First-principles data

Calculations on substitutional Al on the Pt site in MoPtNi2 (Pnma, #62) (sublattice concentration 1/8) with N12 (remark: doubtful: it includes the strain energy of another functional's geometry) yield a substitutional energy of 0.07 eV. Calculations on Zr3Ni (Cmcm, #63) with EAM (force field) (remark: doubtful: it relaxed to a cell whose proportions differ from the given one's by over 8%; without LO-TO splitting) yield a top zone-centre optical mode of 237 cm-1. With rVV10, we obtain for a nanosheet of La2PbI2 (P-3m1, #164) (thickness of 2 layers) a cleavage energy of 0.26 J/m^2. With HSE06, we obtain for Sc2AlP3 (C222) a crystal density of 2.405 g cm⁻³, a nearest-neighbor distance averaged over all atoms of 2.449 Å, a cell length a of 5.756 Å, a unit-cell parameter b of 17.17 Å, a c-axis length of 5.863 Å and an average distance from Sc to its 4 nearest neighbors of 2.561 Å. Calculations on a neutral Ba vacancy in Ba4Sb3 (I-43d) (28-atom cell, Ba-rich) with rSCAN (remark: doubtful: it includes the strain energy of another functional's geometry) yield a defect formation enthalpy ΔH_f of 3.88 eV. Calculations on the (110) surface of CsPdBr3 (C2/c) (19.0 Å film) with N12 (remark: doubtful: it includes the strain energy of another functional's geometry) yield an E_surf of 0.05 J/m^2. Calculations on Rh8FeCo (Cmmm, #65) with MS-B86bl (remark: doubtful: it includes the strain energy of another functional's geometry) yield a formation energy from the elements of -0.01 eV atom⁻¹. Calculations on substitutional Al on the Sn site in NbSnS2Se2 (P-3m1, #164) (sublattice concentration 1/4) with PBEsol+DMFT yield a maximum dynamically screened moment of a d shell in the paramagnetic state of 0.154 Bohr magnetons and a largest instantaneous d-shell moment m_inst of 1.700 Bohr magnetons. Calculations on the (10-10) surface of FeCo3Pd2 (P-3m1) (6.8 Å film) with PET-OMat-S (machine-learned potential) yield an E_surf of 1.78 J/m^2. Calculations on Nb6MoW (Cmmm, #65) with SevenNet-l3i5 (machine-learned potential) yield a formation energy referenced to the P4/mmm phases of Nb3Mo and Nb3W of 2.892 meV/atom. Calculations on a (110)-oriented MoPt2SiGe2 surface (Pmc21, #26) (9.9 Å thick film) with HISS yield a calculated band gap of 0.00 eV. Calculations on MgCdGe (F-43m) with PBEsol yield a formation energy referenced to the Fm-3m phases of Mg2Ge and Cd2Ge of -27.21 meV/atom. Calculations on Ga substituting for Al in V2Ir3Al (P4/mmm) (1 in 4) with r2SCAN yield a substitutional energy of 1.04 eV. Calculations on W4MoGe5Si5 (P1, #1) with vdW-DF3-opt1 yield an average DOS within approximately ±0.4 eV of the Fermi level of 0.196 states/eV per atom. Calculations on substitutional La on the Hf site in dihafnium sulfide (Hf2S) (P63/mmc, #194) (sublattice concentration 1/16) with HSE06 yield a substitutional energy of 1.32 eV. Calculations on TiNbAl (P63/mmc, #194) with r2SCAN yield a formation energy from the elements of -0.38 eV atom⁻¹. With SevenNet-0+D3(BJ) (machine-learned potential), we obtain for substitutional I on the S site in Al4TeSe2S (P3m1, #156) (sublattice concentration 1/4) (remark: doubtful: the cell, or its vacuum, may be too small for this result) a substitutional energy of 0.35 eV. With HSE06+D3(BJ), we obtain for a neutral Ga vacancy (next to 1 Ga and 3 Se) in Ga2TeSe (P-6m2, #187) (periodic cell with 32 atoms) a calculated largest gap near E_F of 0.524 eV and a calculated energy of the lowest unoccupied state relative to the highest occupied state of 0.000 eV. Experiment gives GaTe0.5Se0.5 (alloy, monoclinic, C2/m) a band gap of 1.8 eV (nanostructure, photoluminescence). With MACE-MPA-0 (machine-learned potential), we obtain for SmNi4Sn2 (I4/mcm, #140) a bulk modulus K of 116 GPa. With HSE06, we obtain for Ag substituting for Au in Ba2MgAu6Si (R-3m) (1 in 18) a substitutional energy of 0.56 eV. With PET-OMAD-S (machine-learned potential), we obtain for substitutional Cd on the Al site (site 2 of 2) in NbPt12Al3 (P4/mmm, #123) (sublattice concentration 1/6) a substitutional energy of 1.94 eV. With HSE03, we obtain for a (100)-oriented Ti2RuNiGe2 surface (Pmn21, #31) (7.6 Å thick film) a calculated band gap of 0.00 eV. Calculations on AgIn2AsSe2 (I-4m2) with PET-OMAD-S (machine-learned potential) yield an elastic stiffness coefficient c44 of 24.22 GPa, a ν_VRH of 0.350, a polycrystalline longitudinal sound velocity of 3.618 km/s, a S-wave velocity of the polycrystalline material of 1.738 km/s and a Debye temperature from elastic wave velocities of 192.4 K. With AM05, we obtain for a neutral Pd-on-In antisite in YPd9In2 (P4/mmm, #123) (24-atom host supercell, chemical potentials taken from the elemental phases) (remark: doubtful: it includes the strain energy of another functional's geometry) a defect formation enthalpy ΔH_f of 2.14 eV. With PET-OMAD-S (machine-learned potential), we obtain for a (100)-oriented Au3InSb2 surface (I4/mmm, #139) (4.0 Å thick film) an E_surf of 0.50 J/m^2. With PBEsol, we obtain for BAl4PSb2As2 (Pm, #6) a formation energy from the elements of -0.09 eV atom⁻¹. Calculations on a (100)-oriented SrNbNO2 surface (I4cm, #108) (11.1 Å thick film) with HSE06 yield an E_surf of 1.21 J/m^2. With PBEsol, we obtain for a neutral Ga vacancy in VFeCoGa (F-43m) (32-atom cell) an average DOS within approximately ±0.4 eV of the Fermi level of 0.866 states/eV per atom, a near-E_F spin polarization of 28.92 %, a M_tot per cell of 4.787 Bohr magnetons and a largest atomic spin magnetic moment of 0.464 Bohr magnetons. With r2SCAN, we obtain for a neutral S interstitial in K2HSBr (P21/m) (40-atom cell, from the pure elements) a defect formation enthalpy ΔH_f of 0.81 eV. Calculations on a (11-20)-oriented 2H-YCuO2 surface (P63/mmc, #194) (3.5 Å thick film) with SevenNet-0 (machine-learned potential) yield an E_surf of 0.75 J/m^2. With r2SCAN, we obtain for a (100)-oriented YZnSbO surface (P4/nmm, #129) (8.1 Å thick film) a calculated band gap of 0.66 eV. Calculations on Ti2AgAu3Ga2 (P4mm) with r2SCAN yield a crystal density of 11.47 g cm⁻³, a nearest-neighbor distance averaged over all atoms of 2.804 Å, a cell length a of 4.292 Å, a c-axis length of 7.341 Å, an average distance from Au to its 12 nearest neighbors of 2.892 Å and an average distance from Ag to its 12 nearest neighbors of 2.902 Å.